Simulation summary

According to HSE06@PBE, β-InGaO3 (-1.5% [010] uniaxial strain) has a theoretical band gap of 3.4 eV. As measured, unstrained InGaO3 (β-Ga2O3 type, C2/m) has a band gap of 3.3 eV (approximate).
At the PBEsol level, Nb4AsP3 (C2) (+1% [010] uniaxial strain) shows a theoretical band gap of 0.0 eV.
According to HSE06@PBE, LiH2OCl (Cmcm) (constrained to the LiH2OBr lattice) has a theoretical band gap of 6.5 eV.
According to HSE06@PBE, CdZnSeTe (Pmm2) (-2% (001) biaxial strain) has a theoretical band gap of 1.5 eV.
According to PBE0+D3(BJ), Ta2O5 (ditantalum pentoxide) (Cmmm) (+2% [010] uniaxial strain) has a theoretical band gap of 4.4 eV. When unstrained Ta2O5 (phase not stated) is measured, the band gap is 4.2 eV (300 K).
According to PBEsol, Mg4GeSiO8 (P3m1) has a theoretical band gap of 3.9 eV.
At the GFN1-xTB (tight binding) level, CSi5 (P-6m2) (+1% biaxial strain in the (0001) plane) shows a theoretical band gap of 0.0 eV.
According to PBEsol, ScIn2AlO6 (R3) (+2% [0001] uniaxial strain) has a theoretical band gap of 2.6 eV.
According to HSE06@PBE, BaCaSn2O6 (P4/mmm) has a theoretical band gap of 3.6 eV.
At the LDA level, Co4Ni3Cu (Pmmm) (-3% [010] uniaxial strain) shows a theoretical band gap of 0.0 eV.
According to LDA, MoCoP2 (P-3m1) has a theoretical band gap of 0.0 eV.
At the SCAN level, Ge2ScSb3Se8 (C222) (remark: doubtful: the gap is so narrow that the bands may be crossed or inverted) shows a theoretical band gap of 0.1 eV.
At the PBE level, GaIn4N5 (R3m) shows a theoretical band gap of 0.0 eV. In the lab, Ga0.2In0.8N (alloy, P63mc) shows a band gap of 0.98 eV (film, 10 K, photoluminescence).
According to PBEsol, HfZrGeSiO8 (I-4) (+2.25% [100] uniaxial strain) has a theoretical band gap of 3.9 eV.
According to LDA, Hf2Nb2CN3 (Pm) (+0.75% (001) biaxial strain) has a theoretical band gap of 0.0 eV.
According to revPBE, V3Mn3Si2 (Pm) has a theoretical band gap of 0.0 eV.
At the GW (G0W0@PBE) level, Ga2AlPAs2 (Imm2) shows a theoretical band gap of 1.9 eV.
According to HSE06, NaBiSn2O6 (P4mm) (constrained to the NaBiTi2O6 lattice) has a theoretical band gap of 3.3 eV.
According to HSE06@PBE, nitrate of potash-IV has a theoretical band gap of 4.9 eV.
At the HSE06@PBE level, Ge3Si3N8 (Pm) (+2.25% biaxial strain in the (001) plane, other dimensions held) shows a theoretical band gap of 4.2 eV.
At the PBEsol level, a two-dimensional structure of BiIn2SbTe6 (remark: doubtful: the gap is so narrow that the bands may be crossed or inverted) shows a theoretical band gap of 0.1 eV.
At the HSE06@PBE level, SnS2 (Fd-3m) shows a theoretical band gap of 1.9 eV. In the lab, SnS2 (2H, P-3m1) shows a band gap of 2.2 eV (indirect).
According to LDA, Ti2Pt2SSe7 (P3m1) has a theoretical band gap of 0.0 eV.
At the GW (G0W0@PBE) level, WMoS2Se2 (P-6m2) shows a theoretical band gap of 1.1 eV. Measurements on WMoS2Se2 (alloy, P63/mmc) find an optical gap of 1.74 eV (nanostructure, UV-Vis absorbance).
At the PBE level, monoclinic hafnium(IV) oxide (P2_1/c) shows a theoretical band gap of 4.1 eV. When it is measured, the band gap is 6.0 eV (monoclinic, approximate).
According to HSE06, tetradymite-type Sb2SeTe2 (R-3m) (-0.8% (0001) biaxial strain) has a theoretical band gap of 0.0 eV. In the lab, unstrained Sb2SeTe2 (R-3m) shows a band gap of 0.34 eV (296 K, optical transmission).
At the GW (G0W0@PBEsol) level, BaTiO3 (Amm2) (+3.6% biaxial strain in the (001) plane) shows a theoretical band gap of 3.6 eV. In experiments on unstrained BaTiO3 (P4mm), the band gap is 3.2 eV.
At the PBE level, WSiC2 (P3m1) (shear strain of +1.12% between the [11-20] and [0001] directions) shows a theoretical band gap of 0.0 eV.
According to GW (G0W0@PBE), RuFe3C4 (R3) (shear strain of +3.38% between the [11-20] and [1-100] directions) has a theoretical band gap of 0.3 eV.
At the PBE level, Sn2STe (Pm) ((010)-plane biaxial strain: +1.5%, cell clamped out of plane) (remark: doubtful: the gap is so narrow that the bands may be crossed or inverted) shows a theoretical band gap of 0.1 eV.
At the HSE06@PBE level, BaTeSe (Fmmm) shows a theoretical band gap of 1.1 eV.
At the HSE06@PBE level, Ag2TaNbO6 (R3) ((0001)-plane biaxial strain: +3.6%, cell clamped out of plane) shows a theoretical band gap of 3.8 eV.